[DFT (PBE)] Y2Sc2AlN5 (space group R3m): cell volume per atom = 12 Å^3/atom
[r2SCAN meta-GGA] alpha-CuAlCl4: cell volume per atom = 24 Å^3/atom; vs experiment: CuAlCl4 (Pna21): volume = 25.06 Å³/atom (293 K, diffraction)
[DFT (PBE)] LiAgCl2 (space group Pmn21): cell volume per atom = 24 Å^3/atom
[PET-OMat-S (machine-learned potential)] CrVO3 (space group R3c): cell volume per atom = 11 Å^3/atom
[DFT (PBE)] Zn3S2Se (space group P3m1), +2.4% biaxial strain in the (11-20) plane: cell volume per atom = 22 Å^3/atom
[DFT (PBEsol)] NiMnSb (space group I-4m2) (remark: not the ground state): cell volume per atom = 17 Å^3/atom; vs experiment: NiMnSb (F-43m): volume = 17.16 Å³/atom (diffraction)
[DFT (PBE)] Zn6S5Se (space group P3m1): cell volume per atom = 21 Å^3/atom
[PET-OMat-S (machine-learned potential)] TiWRu2N2 (space group P4mm): cell volume per atom = 12 Å^3/atom
[rev-vdW-DF2] Au2WS4 (space group Ima2): cell volume per atom = 23 Å^3/atom
[PBE+D3(BJ)] SnMgO2 (space group P4mm): cell volume per atom = 17 Å^3/atom
[DFT (PBE)] Pt2PdGe2 (space group Amm2), at 2.5 GPa: cell volume per atom = 16 Å^3/atom
[DFT (PBE)] ZrTaC2 (space group P4/mmm): cell volume per atom = 12 Å^3/atom